Calculated properties

[DFT (r2SCAN)] Ta3Se (P4/nmm): ρ_ph(300 K) along the best-conducting direction (r2SCAN) = 26.67 μΩ cm, ρ_max/ρ_min over crystal directions in r2SCAN = 11.71, electrical resistivity due to phonon scattering at 77 K, calculated with Ziman's formula and the r2SCAN functional = 6.50 μΩ cm, temperature coefficient of the phonon-limited resistivity at 300 K in r2SCAN = 0.355 % per K, Drude momentum relaxation time at T = 300 K calculated with r²SCAN = 8.7 fs, intraband plasma energy at the r2SCAN level = 3.83 eV
[DFT (r2SCAN)] tetragonal Cu₃SiSe₄ (I4̄2m, tetragonal): ρ_ph(300 K) along the best-conducting direction (r2SCAN) = 43.67 μΩ cm, ρ_max/ρ_min over crystal directions in r2SCAN = 1.05, electrical resistivity due to phonon scattering at 77 K, calculated with Ziman's formula and the r2SCAN functional = 7.60 μΩ cm, temperature coefficient of the phonon-limited resistivity at 300 K in r2SCAN = 0.366 % per K, Drude momentum relaxation time at T = 300 K calculated with r²SCAN = 14.4 fs, intraband plasma energy at the r2SCAN level = 2.77 eV
[DFT (r2SCAN)] orthorhombic BaCu₂Al₃ (Cmcm, orthorhombic): ρ_ph(300 K) along the best-conducting direction (r2SCAN) = 15.32 μΩ cm
[DFT (r2SCAN)] monoclinic PdPtSi₂ (P2₁/m, monoclinic): ρ_ph(300 K) along the best-conducting direction (r2SCAN) = 16.53 μΩ cm, ρ_max/ρ_min over crystal directions in r2SCAN = 1.38, electrical resistivity due to phonon scattering at 77 K, calculated with Ziman's formula and the r2SCAN functional = 3.06 μΩ cm, temperature coefficient of the phonon-limited resistivity at 300 K in r2SCAN = 0.365 % per K, Drude momentum relaxation time at T = 300 K calculated with r²SCAN = 10.7 fs, intraband plasma energy at the r2SCAN level = 4.99 eV
[DFT (r2SCAN)] monoclinic Th₂Ta₃Si₄ (P2₁/c, monoclinic): ρ_ph(300 K) along the best-conducting direction (r2SCAN) = 38.86 μΩ cm
[DFT (r2SCAN)] orthorhombic HoPt (Cmcm, orthorhombic): ρ_ph(300 K) along the best-conducting direction (r2SCAN) = 10.37 μΩ cm, ρ_max/ρ_min over crystal directions in r2SCAN = 2.32, electrical resistivity due to phonon scattering at 77 K, calculated with Ziman's formula and the r2SCAN functional = 3.04 μΩ cm, temperature coefficient of the phonon-limited resistivity at 300 K in r2SCAN = 0.343 % per K, Drude momentum relaxation time at T = 300 K calculated with r²SCAN = 12.5 fs, intraband plasma energy at the r2SCAN level = 5.24 eV
[DFT (r2SCAN)] Th3B2C3 (P2/m): ρ_ph(300 K) along the best-conducting direction (r2SCAN) = 33.27 μΩ cm
[DFT (r2SCAN)] tetragonal ThIr₂Ge₂ (P4/nmm, tetragonal): ρ_ph(300 K) along the best-conducting direction (r2SCAN) = 50.61 μΩ cm
[DFT (r2SCAN)] orthorhombic NbRh₂ (Cmmm, orthorhombic): ρ_ph(300 K) along the best-conducting direction (r2SCAN) = 15.18 μΩ cm
[DFT (r2SCAN)] Y3As2Te (C2/m): ρ_ph(300 K) along the best-conducting direction (r2SCAN) = 20.50 μΩ cm, ρ_max/ρ_min over crystal directions in r2SCAN = 1.10, electrical resistivity due to phonon scattering at 77 K, calculated with Ziman's formula and the r2SCAN functional = 3.32 μΩ cm, temperature coefficient of the phonon-limited resistivity at 300 K in r2SCAN = 0.360 % per K, Drude momentum relaxation time at T = 300 K calculated with r²SCAN = 15.3 fs, intraband plasma energy at the r2SCAN level = 3.87 eV
[DFT (r2SCAN)] orthorhombic MgCu₂Ga₃ (Immm, orthorhombic): ρ_ph(300 K) along the best-conducting direction (r2SCAN) = 11.31 μΩ cm
[DFT (r2SCAN)] La2ZnO2 (I4/mmm): ρ_ph(300 K) along the best-conducting direction (r2SCAN) = 47.73 μΩ cm, ρ_max/ρ_min over crystal directions in r2SCAN = 5.06, electrical resistivity due to phonon scattering at 77 K, calculated with Ziman's formula and the r2SCAN functional = 13.06 μΩ cm, temperature coefficient of the phonon-limited resistivity at 300 K in r2SCAN = 0.355 % per K, Drude momentum relaxation time at T = 300 K calculated with r²SCAN = 6.3 fs, intraband plasma energy at the r2SCAN level = 3.45 eV
[DFT (r2SCAN)] tetragonal Pr₂ZnBi₄ (P4̄m2, tetragonal): ρ_ph(300 K) along the best-conducting direction (r2SCAN) = 16.28 μΩ cm
[DFT (r2SCAN)] rhombohedral Zr₄C₃N (R3̄m, rhombohedral): ρ_ph(300 K) along the best-conducting direction (r2SCAN) = 11.76 μΩ cm
[DFT (r2SCAN)] delta-hafnium(III) nitride: ρ_ph(300 K) along the best-conducting direction (r2SCAN) = 15.64 μΩ cm, ρ_max/ρ_min over crystal directions in r2SCAN = 1.00, electrical resistivity due to phonon scattering at 77 K, calculated with Ziman's formula and the r2SCAN functional = 2.25 μΩ cm, temperature coefficient of the phonon-limited resistivity at 300 K in r2SCAN = 0.399 % per K, Drude momentum relaxation time at T = 300 K calculated with r²SCAN = 3.6 fs, intraband plasma energy at the r2SCAN level = 9.32 eV; vs experimental value: HfN (Fm-3m): plasma energy 8.09 eV (film, 295 K, Drude-Lorentz fit to published optical spectra)
[DFT (r2SCAN)] tetragonal Ta₄CoAs (I422, tetragonal): ρ_ph(300 K) along the best-conducting direction (r2SCAN) = 65.18 μΩ cm
[DFT (r2SCAN)] CaZnGe (P63/mmc): ρ_ph(300 K) along the best-conducting direction (r2SCAN) = 53.77 μΩ cm
[DFT (r2SCAN)] rhombohedral In₃Se₄ (R3̄m, rhombohedral): ρ_ph(300 K) along the best-conducting direction (r2SCAN) = 70.08 μΩ cm, ρ_max/ρ_min over crystal directions in r2SCAN = 7.52, electrical resistivity due to phonon scattering at 77 K, calculated with Ziman's formula and the r2SCAN functional = 22.41 μΩ cm, temperature coefficient of the phonon-limited resistivity at 300 K in r2SCAN = 0.340 % per K, Drude momentum relaxation time at T = 300 K calculated with r²SCAN = 4.5 fs, intraband plasma energy at the r2SCAN level = 3.31 eV
[DFT (r2SCAN)] NdMg (Pm-3m): ρ_ph(300 K) along the best-conducting direction (r2SCAN) = 60.71 μΩ cm
[DFT (r2SCAN)] Zr4CN3 (R-3m): ρ_ph(300 K) along the best-conducting direction (r2SCAN) = 15.68 μΩ cm
[DFT (r2SCAN)] tetragonal ordered W₀.₆₂₅Mo₀.₃₇₅ (P4/mmm, tetragonal): ρ_ph(300 K) along the best-conducting direction (r2SCAN) = 5.65 μΩ cm
[DFT (r2SCAN)] hexagonal Ru₂B₃ (P6₃/mmc, hexagonal): ρ_ph(300 K) along the best-conducting direction (r2SCAN) = 4.34 μΩ cm
[DFT (r2SCAN)] tetragonal Y₅BSe₄ (I4/m, tetragonal): ρ_ph(300 K) along the best-conducting direction (r2SCAN) = 25.66 μΩ cm
[DFT (r2SCAN)] monoclinic BaRhCd (C2/m, monoclinic): ρ_ph(300 K) along the best-conducting direction (r2SCAN) = 39.84 μΩ cm